We ran r2SCAN+SOC on TiMo₃CN₃ [P3m1] and found that its average volume per atom is 10.0 A^3/atom. We ran WC on Lu₂BiTe [R3̄m] and found that its density of states N(E) averaged over approximately E_F ± 0.2 eV is 0.400 states/eV per atom and its avg. Fermi velocity v_F is 6.468 10⁵ m/s. When TaPd₂Pt [P4/mmm] is calculated with revTPSS, the formation energy from the elements is -0.42 eV per atom. We ran DFT-PBEsol on ScZr₂N₃ [Immm] and found that its formation energy from the elements is -2.02 eV per atom. We ran DFT-PBEsol on LiCuGa₂SeS₃ [P1] and found that its polycrystalline longitudinal sound velocity is 4.931 km s⁻¹, its polycrystalline transverse sound velocity is 2.606 km s⁻¹ and its Debye temperature from elastic constants is 321.7 K. When BaZrO3 (Pm-3m) is measured, the electronic permittivity is 4. We ran DFT (LDA) on cubic perovskite barium zirconate and found that its mean electronic dielectric constant ε_∞ is 4.919, its zero-frequency electronic refractive index (directional average) is 2.218 and its n_e − n_o is 0.000. Measurements on unstrained Y2S3 (P21/m) find a refractive index of 2.61 (at 589 nm). We ran DFT-r2SCAN on Y₂S₃ (yttrium sulfide) [Fddd] (keeping the Sc₂S₃ lattice) and found that its lowest q = 0 optical phonon frequency ν_opt (minus sign if imaginary) is 51.29 1/cm, its mean electronic dielectric constant ε_∞ is 6.709 and its zero-frequency electronic refractive index (directional average) is 2.590. We ran r2SCAN-L on Ag₂TlGaSSe₃ [P1] and found that its formation energy from the elements is -0.37 eV per atom. We ran DFT (LDA) on D019 Ni₃In and found that its magnetic moment per atom is 0.07 μB per atom. We ran B3LYP on ordered Mg₀.₂Cd₀.₈Se [I4̄] (keeping the MgCd₄S₅ lattice) and found that its calculated direct band gap is 2.557 eV. When NaPN2 (I-42d) is measured, the volume is 10.78 Å³/atom (diffraction). We ran vdW-DF-cx on NaPN₂ [Fd3̄m] and found that its average volume per atom is 13.0 A^3/atom. When W2MoS3Se3 [Cm] is calculated with r2SCAN+D3(BJ), the average volume per atom is 19.2 A^3/atom. As measured, Hf2Pd (I4/mmm) has a volume of 19.48 Å³/atom (diffraction). We ran LAK on Hf2Pd [I4/mmm] and found that its average volume per atom is 20.2 A^3/atom. We ran DFT-r2SCAN on Si2AsN3 [P21] and found that its volumetric mass density is 4.103 g/cm3, its mean nearest-neighbour distance is 1.679 Å, its cell parameter a is 4.346 Å, its length of lattice vector b is 5.903 Å, its unit-cell edge length c is 5.464 Å and its angle β between the conventional lattice vectors a and c is 91.17 deg. When Sr₂SbSnBi [P2₁/m] is calculated with DFT-PBEsol, the formation energy from the elements is -0.62 eV per atom. As measured, unstrained ZrSiO4 (I41/amd) has a volume of 10.90 Å³/atom (diffraction). When zircon-type ZrSiO₄ (+3% (110) biaxial strain) is calculated with DFT-PBEsol, the average volume per atom is 11.2 A^3/atom.